Calculated properties

According to revPBE, orthorhombic ordered Mg$_{0.25}$Cd$_{0.75}$Se (Amm2, no. 38) (uniaxial strain ε = -3% along [100]) has a cell volume per atom of 29.6 A^3/atom.
At the PET-MAD-S 1.6 (machine-learned potential) level, tetragonal Nb1 O6 Pb1 Sn1 Zr1 (P4mm, no. 99) (at 5 GPa) shows a cell volume per atom of 13.6 A^3/atom.
According to PBE, cubic Bi1 Br6 Cu1 K2 (Fm$\bar{3}$m, no. 225) (at 1 GPa) has a cell volume per atom of 32.6 A^3/atom.
According to MACE-MPA-0 (machine-learned potential), orthorhombic Fe2 Mn1 Ni9 (Cmmm, no. 65) (at 9 GPa) has a cell volume per atom of 10.8 A^3/atom.
According to PET-OMat-S (machine-learned potential), trigonal Ag2 Cu1 Sn1 (P3m1, no. 156) (at 8 GPa) has a cell volume per atom of 17.1 A^3/atom.
At the PBEsol level, hexagonal molybdenum diboride (P6$_{3}$/mmc, no. 194) shows a cell volume per atom of 9.4 A^3/atom. In experiments on MoB2 (P6/mmm), the volume is 8.27 Å³/atom (diffraction).
According to r²SCAN+D3(BJ), alpha-lead monoxide (P4/nmm, no. 129) ((001) plane strained biaxially by -1.5%) has a cell volume per atom of 19.7 A^3/atom. In the lab, unstrained PbO (P4/nmm) shows a volume of 19.88 Å³/atom (300 K, diffraction).
At the PET-OMat-S (machine-learned potential) level, Ti3VSi4 (Pmmm) (-2.4% uniaxial strain along [100]) shows a cell volume per atom of 14.2 A^3/atom.
According to PET-MAD-S 1.6 (machine-learned potential), aluminum antimonide ((110) plane strained biaxially by -1.5%) has a cell volume per atom of 29.0 A^3/atom. Measurements on unstrained AlSb (F-43m) find a volume of 28.86 Å³/atom (diffraction).
At the MACE-MPA-0+D3(BJ) (machine-learned potential) level, tetragonal Cs3 Nb2 O9 Ta1 (P4mm, no. 99) shows a cell volume per atom of 18.7 A^3/atom.
According to MACE-MPA-0 (machine-learned potential), rhombohedral Co2 Cu3 (R$\bar{3}$m, no. 166) ((0001) plane strained biaxially by -1.5%) has a cell volume per atom of 11.3 A^3/atom.
According to PET-OMat-S (machine-learned potential), monoclinic ordered Ta$_{0.5}$Nb$_{1.5}$Se$_{3}$ (Pm, no. 6) has a cell volume per atom of 20.8 A^3/atom.